Computed values

orthorhombic O7 Ta1 Y3 (space group Cmcm), at 8 GPa by DFT-PBEsol => V/N 12.4 A^3/atom; vs experiment: O7 Ta1 Y3 (C2221) at ambient pressure: volume = 13.17 Å³/atom (diffraction)
orthorhombic Hf1 O8 Ta1 Ti2 (space group Cmmm) by SevenNet-l3i5 (machine-learned potential) => bulk modulus 203 GPa
tetragonal Br1 In3 O4 (space group P4/mmm) by r2SCAN+rVV10 (remark: doubtful: the gap is so narrow that the bands may be crossed or inverted) => computed direct gap Eg,dir 0.501 eV
SnGe (space group F-43m) by GFN1-xTB (tight binding) (remark: without LO-TO splitting) => highest-frequency Γ mode without LO–TO splitting 229 cm^-1
tetragonal O5 Si1 W1 (space group I4mm), at 9 GPa by DFT-PBE => V/N 14.2 A^3/atom
Se2 W1, 2D form, using the WS₂ cell parameters by DFT-HSE06 => electron affinity (EA) 3.37 eV
orthorhombic Ce1 La1 Zn4 (space group Imm2), under biaxial strain of +1.5% in the (001) plane, other dimensions fixed by DFT-PBEsol => computed band-gap energy 0.00 eV
fluorite-type TiH₂ by DFT-PBEsol => V/N 7.0 A^3/atom; vs experiment: volume = 7.25 Å³/atom (diffraction)
rhombohedral ordered Ba₀.₅Sr₀.₅O (space group R-3m) by HSE06@PBE => computed direct gap Eg,dir 4.100 eV
Ge4SSe2Te (space group Pm), Pm order with 67% unlike pairs by r2SCAN+rVV10 => computed band-gap energy 0.79 eV
hexagonal Si1 Th1 (space group P6₃/mmc), +1.5% uniaxial strain parallel to [0001] by DFT-r2SCAN => density of states within about 0.2 eV of the Fermi energy 0.177 states/eV per atom, average Fermi velocity 3.422 10⁵ m/s, strain energy per atom 4.117 meV per atom, axial stress under uniaxial loading (tensile positive) 2.570 GPa
monoclinic Mo4 Nb1 Ti1 (space group P2/m), at 3 GPa by DFT-PBEsol => density of states within about 0.2 eV of the Fermi energy 0.742 states/eV per atom
TiWSi4 (space group Amm2) by DFT-PBEsol (remark: doubtful: it includes the strain energy of another functional's geometry) => ΔHf -0.31 eV/atom
Ge1 S1 Se1, 2D form by DFT-HSE06 (remark: doubtful: the step to a band edge, which was taken from another method's bands, may not hold here) => computed direct gap Eg,dir 1.425 eV
SnSSe (space group P63mc), on the lattice of WSSe by PBE+D3(BJ) => lowest optical phonon frequency at Γ (imaginary shown as negative) 33.95 cm^-1
rocksalt NaCl, using the AgCl cell parameters by PBE+SOC (remark: without LO-TO splitting) => highest-frequency Γ mode without LO–TO splitting 180 cm^-1; vs experiment: NaCl (Fm-3m): highest zone-centre phonon = 164 cm⁻¹ (film, far-infrared transmission)
V2RuFe (space group P4/mmm), +0.8% biaxial strain in the (100) plane by LAK (remark: doubtful) => magnetization M 0.22 μ_B/atom
monoclinic ordered Zr₁.₅Ti₀.₅O₃Se (space group Pm), at 6 GPa by DFT-PBE => computed band-gap energy 0.85 eV
HfWVC2 (space group R3m) by DFT-PBEsol => ΔHf -0.48 eV/atom
orthorhombic Hf1 O8 Ti2 W1 (space group Pmm2) by PET-MAD-S 1.6 (machine-learned potential) => lowest optical phonon frequency at Γ (imaginary shown as negative) -82.85 cm^-1
cubic K2 Mo1 O4 (space group Fd-3m) by DFT-PBE => computed direct gap Eg,dir 4.343 eV
cubic H3 Mg3 N1 (space group Pm-3m) by DFT-PBEsol => lowest optical phonon frequency at Γ (imaginary shown as negative) 186.9 cm^-1, average high-frequency dielectric constant 4.691
cubic Mn1 Ni1 Rh1 Sn1 (space group F-43m), at 20 GPa by DFT (LDA) => density of states within about 0.2 eV of the Fermi energy 0.726 states/eV per atom, average Fermi velocity 3.886 10⁵ m/s, spin polarisation in the vicinity of the Fermi level -31.79 %, largest atomic spin magnetic moment 3.222 μB
aragonite-type PbCO₃ by PET-OMat-S (machine-learned potential) => V/N 14.0 A^3/atom; vs experiment: volume = 13.54 Å³/atom (diffraction)
gray tin (Sn), at 4 GPa by DFT (LDA) => total density of states (TDOS) at EF 0.038 states/eV per atom
tetragonal Al2 Co1 Ir1 (space group P4/mmm) by DFT-r2SCAN => magnetization M 0.09 μ_B/atom
rhombohedral C1 N1 Ti2 (space group R-3m) by PET-OMat-S (machine-learned potential) => V/N 9.9 A^3/atom
rutile-type SiO₂, at 9 GPa by DFT-PBEsol => V/N 7.7 A^3/atom; vs experiment: SiO2 (P42/mnm) at ambient pressure: volume = 7.75 Å³/atom (diffraction)
δ2-MoN, +2.25% [0001] uniaxial strain, lateral dimensions fixed by DFT-PBE (remark: doubtful) => strain energy per atom 11.25 meV per atom
tetragonal ordered Sn₀.₂₅Si₀.₂₅Ge₀.₅ (space group I-42d), (001) biaxial strain, ε = +1.5% by DFT-r2SCAN => CBM effective mass 0.26 m_e
WSSe (space group P3m1), +1.5% uniaxial strain along [11-20], other dimensions held by GFN1-xTB (tight binding) => reciprocal of the direction-averaged inverse hole effective mass 0.798 m_e, strain energy per atom 2.315 meV per atom, axial stress under uniaxial loading (tensile positive) 2.718 GPa
orthorhombic ordered W₀.₅Mo₀.₅N (space group Pmm2) by DFT-PBEsol => lattice constant a 2.845 Å, unit-cell parameter b 2.855 Å, unit-cell edge length c 4.933 Å, crystallographic density Dx 12.75 g cm⁻³, mean nearest-neighbor separation 2.161 Å